Sn₂SSe₃ (P3m1, #156), -0.75% biaxial strain in the (0001) plane by PBE+D3(BJ) -> unit-cell edge length a 3.769 angstrom, c lattice constant 12.00 angstrom, mass per unit volume 5.694 g cm⁻³, average nearest-neighbor distance 2.679 angstrom, smallest first-neighbour distance of sulfur 2.618 angstrom, longest center-to-vertex distance in the S coordination polyhedron 2.618 angstrom
Ga₄Te₂SeS (P3m1, #156), P3m1 order with 25% unlike pairs by PBE+D3(BJ) -> unit-cell edge length a 3.893 angstrom, c lattice constant 16.09 angstrom, mass per unit volume 5.074 g cm⁻³, average nearest-neighbor distance 2.496 angstrom
Pd₃Sn (Pmmn, #59) by PBEsol -> unit-cell edge length a 4.591 angstrom, cell parameter along the b axis 5.714 angstrom, c lattice constant 4.782 angstrom, mass per unit volume 11.60 g cm⁻³, average nearest-neighbor distance 2.773 angstrom, smallest first-neighbour distance of tin 2.772 angstrom
Ba₂BiNbO₆ (P4/mmm, #123), at 2.5 GPa by r²SCAN -> unit-cell edge length a 4.267 angstrom, c lattice constant 8.522 angstrom, mass per unit volume 7.197 g cm⁻³, average nearest-neighbor distance 2.242 angstrom, smallest first-neighbour distance of niobium 1.915 angstrom, longest center-to-vertex distance in the Nb coordination polyhedron 2.134 angstrom
RuWO₅ (Amm2, #38), +0.75% biaxial strain in the (010) plane by r²SCAN -> unit-cell edge length a 3.768 angstrom, cell parameter along the b axis 3.899 angstrom, c lattice constant 12.45 angstrom, mass per unit volume 6.623 g cm⁻³, average nearest-neighbor distance 1.887 angstrom, smallest first-neighbour distance of ruthenium 1.884 angstrom
TaWMo₂ (P2/m, #10) by PBE -> unit-cell edge length a 2.786 angstrom, cell parameter along the b axis 4.505 angstrom, c lattice constant 5.315 angstrom, mass per unit volume 14.07 g cm⁻³, average nearest-neighbor distance 2.761 angstrom, interaxial angle β in the conventional cell 99.97 deg
SnGeSTe (R3m, #160) by rev-vdW-DF2 -> unit-cell edge length a 4.157 angstrom, c lattice constant 21.11 angstrom, mass per unit volume 5.536 g cm⁻³, average nearest-neighbor distance 2.806 angstrom
Mn₃Rh₆Pt₃B₅ (P6̄2m, #189) by PBE -> unit-cell edge length a 9.013 angstrom, c lattice constant 2.966 angstrom
SnPtS4 (P2/m) by PBE+D3(BJ) -> unit-cell edge length a 5.300 angstrom, cell parameter along the b axis 3.632 angstrom, c lattice constant 6.257 angstrom, mass per unit volume 6.096 g cm⁻³, average nearest-neighbor distance 2.430 angstrom, interaxial angle β in the conventional cell 90.77 deg
beta-zirconium nitride chloride, -3% biaxial strain in the (0001) plane by r2SCAN+D3(BJ) -> unit-cell edge length a 3.496 angstrom, c lattice constant 28.18 angstrom, mass per unit volume 4.699 g cm⁻³, average nearest-neighbor distance 2.295 angstrom, smallest first-neighbour distance of nitrogen 2.078 angstrom, longest center-to-vertex distance in the N coordination polyhedron 2.228 angstrom [observed: unstrained ZrNCl (R-3m): a = 3.605, c = 27.672 Å (single crystal, single-crystal X-ray diffraction)]
AlB₃N₄ (Pmm2, #25), at 4 GPa by PBE+D3(BJ) -> unit-cell edge length a 2.628 angstrom, cell parameter along the b axis 5.909 angstrom, c lattice constant 4.693 angstrom, mass per unit volume 2.630 g cm⁻³, average nearest-neighbor distance 1.494 angstrom, smallest first-neighbour distance of aluminum 1.657 angstrom
praseodymium(III) oxide (Pr₂O₃) (P3̄m1, #164), +1% uniaxial strain along [0001] by PBEsol -> unit-cell edge length a 3.771 angstrom, c lattice constant 5.917 angstrom, mass per unit volume 7.515 g cm⁻³, average nearest-neighbor distance 2.341 angstrom, smallest first-neighbour distance of oxygen 2.274 angstrom, longest center-to-vertex distance in the O coordination polyhedron 2.610 angstrom [observed: unstrained Pr2O3 (La2O3 type, P-3m1): a = 3.86, c = 6.018 Å; unstrained Pr2O3 (hexagonal, P-3m1): density 7.07 g/cm³]
stishovite (silica) (P4₂/mnm, #136), +3% uniaxial strain along [110] by PBEsol -> unit-cell edge length a 4.263 angstrom, c lattice constant 2.662 angstrom, mass per unit volume 4.126 g cm⁻³, average nearest-neighbor distance 1.765 angstrom, smallest first-neighbour distance of silicon 1.757 angstrom, longest center-to-vertex distance in the Si coordination polyhedron 1.882 angstrom [observed: unstrained SiO2 (P42/mnm): a = 4.179, c = 2.665 Å (powder); unstrained SiO2 (stishovite, P42/mnm): density 4.3 g/cm³ (approximate)]
tetragonal perovskite SRO (I4/mcm, #140) by PBE -> unit-cell edge length a 5.562 angstrom, c lattice constant 8.033 angstrom, mass per unit volume 6.327 g cm⁻³, average nearest-neighbor distance 2.115 angstrom [observed: SrRuO3 (orthorhombic perovskite, Pnma): density 6518 kg/m³]
orthorhombic silicon disulfide by PBE+D3(BJ) -> unit-cell edge length a 5.391 angstrom, cell parameter along the b axis 9.544 angstrom, c lattice constant 5.520 angstrom, mass per unit volume 2.156 g cm⁻³, average nearest-neighbor distance 2.140 angstrom, smallest separation between any silicon atom and another atom 2.140 angstrom [observed: a = 5.564 Å (structure determination, on the paper's own axes), density 2.04 g/cm³ (orthorhombic)]
PtSn₄ (Ccce, #68), -3% uniaxial strain along [001] by r²SCAN (remark: doubtful: the k-mesh, or the interpolation on it, may be too coarse) -> unit-cell edge length a 6.498 angstrom, c lattice constant 6.264 angstrom [observed: PtSn4 (Ccce): a = 6.419 Å (298 K, Bond X-ray diffractometry, on the paper's own axes)]
LaVO2S (P4/mmm), at 4 GPa by PBEsol -> unit-cell edge length a 3.883 angstrom, c lattice constant 4.533 angstrom, mass per unit volume 6.169 g cm⁻³, average nearest-neighbor distance 2.167 angstrom, smallest first-neighbour distance of vanadium 1.941 angstrom, longest center-to-vertex distance in the V coordination polyhedron 1.941 angstrom
NaLaHf2O6 (P4/mmm), at 3 GPa by PBE -> unit-cell edge length a 4.058 angstrom, c lattice constant 8.249 angstrom, mass per unit volume 7.518 g cm⁻³, average nearest-neighbor distance 2.196 angstrom, smallest first-neighbour distance of hafnium 2.025 angstrom, longest center-to-vertex distance in the Hf coordination polyhedron 2.099 angstrom
Na₂SnWO₆ (R3̄, #148), +0.75% biaxial strain in the (0001) plane by PBEsol -> unit-cell edge length a 5.531 angstrom, c lattice constant 13.46 angstrom, mass per unit volume 6.210 g cm⁻³, average nearest-neighbor distance 2.027 angstrom, smallest first-neighbour distance of sodium 2.383 angstrom, longest center-to-vertex distance in the Na coordination polyhedron 2.383 angstrom
Ag₃Cu₃SnSb (Pmm2, #25) by PBEsol -> unit-cell edge length a 4.460 angstrom, cell parameter along the b axis 5.796 angstrom, c lattice constant 5.074 angstrom, mass per unit volume 9.556 g cm⁻³, average nearest-neighbor distance 2.759 angstrom, smallest first-neighbour distance of silver 2.745 angstrom
Cd5ZnS6 (R3), -3% biaxial strain in the (0001) plane by PBEsol -> unit-cell edge length a 6.836 angstrom, c lattice constant 20.43 angstrom, mass per unit volume 4.939 g cm⁻³, average nearest-neighbor distance 2.415 angstrom, smallest first-neighbour distance of zinc 2.312 angstrom, longest center-to-vertex distance in the Zn coordination polyhedron 2.337 angstrom
Co4Ni3Cu (Pmmm), +3% uniaxial strain along [010] by LDA -> unit-cell edge length a 3.367 angstrom, cell parameter along the b axis 3.618 angstrom, c lattice constant 6.739 angstrom, mass per unit volume 9.616 g cm⁻³, average nearest-neighbor distance 2.374 angstrom, smallest first-neighbour distance of cobalt 2.372 angstrom
B20 CoSi (P213) by r²SCAN -> unit-cell edge length a 4.384 angstrom, mass per unit volume 6.861 g cm⁻³, average nearest-neighbor distance 2.294 angstrom [observed: a = 4.444 Å (B20), density 6.6 g/cm³ (cubic)]
SnGe₃O₈ (Cmmm, #65), -2.4% uniaxial strain along [010] by PBEsol -> unit-cell edge length a 6.326 angstrom, cell parameter along the b axis 6.275 angstrom, c lattice constant 6.004 angstrom, mass per unit volume 6.474 g cm⁻³, average nearest-neighbor distance 1.910 angstrom, smallest first-neighbour distance of germanium 1.896 angstrom